AgCo3Mo2 in P-6m2, #187 / r2SCAN meta-GGA / magnetic moment per atom 0.67 Bohr magnetons per atom
SnPbSTe in P21/m, #11 / r2SCAN+rVV10+SOC (remark: doubtful: the gap is so narrow that the bands may be inverted) / CBM effective mass 0.08 m_e
NaBaLaI6 in P3 / DFT (PBEsol) (remark: without LO-TO splitting) / ω_max(Γ) 111 cm-1
magnesium orthogermanate in Imma, #74 / r2SCAN+D3(BJ) / ε_s 8.0
AuTi2C in R3m, #160 / optPBE-vdW / calculated electronic band gap 0.00 eV
Hg2Sr2PAs in P-6m2, #187 / HSE12+SOC / mean atomic volume 26.5 Å3/atom
SnNi4Zr in F-43m, #216 / MACE-MPA-0 (machine-learned potential) / E_form -0.39 eV/atom
PtNb5 in C2/m, #12 / r2SCAN meta-GGA / density ρ 10.43 g/cm³ / mean nearest-neighbor separation 2.813 Å / lattice parameter along the a axis 10.20 Å / b-axis length 3.382 Å / lattice parameter c 6.413 Å / β angle of the conventional unit cell 108.4 °
Zr2CoNi in P21/m, -1% biaxial strain in the (001) plane / HSE06 hybrid DFT / near-Fermi-level density of states (DOS, window half-width ≈ 0.2 eV) 0.636 states/eV per atom / elastic strain energy 1.884 meV per atom / mean in-plane normal stress in the tension-positive convention -1.561 GPa
BaHOCl in P63mc, #186, constrained to the BaHOBr lattice / SG4 (remark: without LO-TO splitting) / ω_max(Γ) 3680 cm-1
Mo7Ta in Im-3m, #229 / r2SCAN meta-GGA / lattice parameter along the a axis 6.334 Å / density ρ 11.14 g/cm³ / mean nearest-neighbor separation 2.743 Å
alpha-cobalt in P63/mmc, #194 / rMS-RPBEl (remark: doubtful) / mean Fermi speed 3.538 10⁵ m/s
ZnInTlMgF6 in F-43m, #216 / vdW-DF2 / maximum zone-centre phonon frequency ω_max of the modelled cell 428.2 cm-1 / formation energy referenced to the Fm-3m phases of MgTl2ZnF6 and MgIn2ZnF6 -0.136 meV per atom
Mg2SSe in R-3m, #166, +1% equibiaxial strain in (0001), other strain components zero / G0W0+BSE / refractive index at 589 nm including excitonic effects 2.573
Mg4SiGe3N8 in P1, #1 / r2SCAN meta-GGA / direction-averaged hole mass m_h (harmonic mean) 1.790 m_e / maximum zone-centre phonon frequency ω_max of the modelled cell 860.7 cm-1 / formation energy referenced to the Pna21 phases of MgSiN2 and MgGeN2 3.733 meV per atom
rock-salt ZrN in Fm-3m / PET-OMat-S (machine-learned potential) / mean atomic volume 12.1 Å3/atom; vs measured: volume = 11.99 Å³/atom (diffraction)
CuAuLaCa in Amm2, #38 / r2SCAN+rVV10 / near-Fermi-level density of states (DOS, window half-width ≈ 0.2 eV) 0.700 states/eV per atom / mean Fermi speed 4.156 10⁵ m/s
Sc2MoAl2Ga in C2/m / HSE06 hybrid DFT / E_form -0.50 eV/atom
Al2NbCu in P4/mmm, #123 / DFT-LDA / mean atomic volume 14.2 Å3/atom
NiRu2 in P-3m1, #164 / DFT (PBEsol) / bulk elastic modulus 289 GPa
Au2SiTe3 in Cmc21 / rVV10 / bulk elastic modulus 22 GPa
HfTaN2 in P63/mmc / DFT (PBEsol) / basal-plane resistivity due to electron-phonon scattering at room temperature 55.64 μΩ-cm / e-ph resistivity at room temperature (I ∥ c) 32.54 μΩ-cm / electron-phonon coupling strength λ 1.265 / mean free path of electrons at room temperature 2.367 nm
MnBiSbO6 in P312 / PET-OMat-S (machine-learned potential) (remark: doubtful: the cell and its end members may not have kept one structure) / formation energy referenced to the P-31m phases of MnSb2O6 and MnBi2O6 7.118 meV per atom
HP1-silicon disulfide, uniaxial strain ∥ [010]: +2.4% / PET-OMat-S+D3(BJ) (machine-learned potential) / mean atomic volume 22.4 Å3/atom; vs measured: unstrained SiS2 (I-42d): volume = 21.34 Å³/atom (diffraction)